Y$_{2}$InSn$_{5}$ (I4/mmm) was studied in DFT (PBEsol) (remark: doubtful: it includes the strain energy of another functional's geometry), where its E$_{form}$ equals -0.5 eV atom⁻¹.
Lu$_{2}$CoRu$_{5}$B$_{4}$ (Cmmm) (biaxially strained by +2% in the (010) plane) was studied in DFT (PBEsol), where its calculated energy gap equals 0.0 eV.
Ge9Si (R3m) (+2% uniaxial strain along [11-20]) was studied in Tersoff (force field), where its E(ε) − E(0) equals 3.913 meV per atom and its tension-positive uniaxial stress equals 2.801 GPa.
A two-dimensional crystal of MoS$_{2}$ (+1.6% in-plane uniaxial strain perpendicular to the shortest lattice vector, other dimensions fixed) was studied in DFT-LDA (remark: without LO-TO splitting), where its ω$_{max}$(Γ) equals 473 cm-1.
Within DFT (PBE), MgZnO$_{2}$ (P3m1) (biaxially strained by +1.5% in the (0001) plane) is found to have a m$_{e}$* of 0.27 m0.
Within GW (G₀W₀@PBE), GeO$_{2}$ (P4$_{2}$/mnm) (with the lattice vectors of TiO$_{2}$) is found to have a calculated direct gap E$_{g}$,dir of 2.194 eV. As measured, unstrained GeO2 (rutile, P42/mnm) has a band gap of 4.68 eV (10 K, optical absorption).
Within PET-MAD-S 1.6 (machine-learned potential), SrLi$_{4}$CTe (R3m) is found to have a lowest zone-center optical phonon frequency (negative if imaginary) of 63.27 cm-1.
LaNbO$_{4}$ (P$\bar{4}$m2) was studied in HSE06 hybrid DFT, where its calculated energy gap equals 2.8 eV. When LaNbO4 (monoclinic fergusonite, C2/c) is measured, the band gap is 4.35 eV (powder, UV-vis diffuse reflectance).
Within DFT (PBE), Ga$_{5}$AsSb$_{4}$ (I$\bar{4}$m2) (biaxially strained by -1% in the (110) plane) is found to have a mean atomic volume of 28 Å^3/atom.
Within DFT (PBEsol), TiNbCo$_{4}$Al$_{2}$ (Pmm2) (-1% uniaxial deformation along [001]) is found to have a mean atomic volume of 13 Å^3/atom.
double perovskite Cs$_{2}$AgInF$_{6}$ (Fm$\bar{3}$m) was studied in r²SCAN+D3(BJ)+SOC, where its E$_{form}$ equals -2.7 eV atom⁻¹.
Within SevenNet-l3i5 (machine-learned potential), Bi$_{2}$FeAlO$_{6}$ (R$\bar{3}$) (biaxially strained by -1% in the (0001) plane) is found to have an E(ε) − E(0) of 1.823 meV per atom and an average in-plane stress (tensile positive) of -2.193 GPa.
CoMoSi$_{4}$ (Cmmm) was studied in PET-OMat-S (machine-learned potential) (remark: without LO-TO splitting), where its ω$_{max}$(Γ) equals 404 cm-1.
La$_{2}$CoAlO$_{6}$ (P4/mmm) was studied in r2SCAN meta-GGA, where its calculated direct gap E$_{g}$,dir equals 0.818 eV.
Within r2SCAN meta-GGA, GeSiO4 (P321) (-0.8% biaxial strain in the (0001) plane) (remark: doubtful) is found to have an orientationally averaged effective hole mass (harmonic average) of 2.156 m0.
Within DFT (PBE), Rh2P (Fm-3m) is found to have a mean atomic volume of 14 Å^3/atom. Experiment gives it a volume of 13.90 Å³/atom (diffraction).